DFT results

PbSnSi (No. 44) / r²SCAN+SOC / volume: 31.3 Å³/atom
AuPtAg10 (No. 69) / HSEsol / volume: 16.6 Å³/atom
Sn3NiLa2 (No. 25) / BEEF-vdW / volume: 27.6 Å³/atom
AlSc2N3 (No. 47) / DFT (LDA) / volume: 10.0 Å³/atom
CsKTe (R-3m) / DFT (LDA) / volume: 48.2 Å³/atom
ordered Sn0.2Ge0.8 (No. 160) / SOGGA / volume: 24.8 Å³/atom
bct Si (No. 139), -0.75% uniaxial strain along [001] / DFT-r2SCAN / volume: 21.1 Å³/atom; vs measured: unstrained Si (Fd-3m): volume = 20.02 Å³/atom (300 K, diffraction)
rock-salt YN (Fm-3m) / PET-OMat-S (machine-learned potential) / volume: 14.7 Å³/atom; vs measured: volume = 14.50 Å³/atom (diffraction)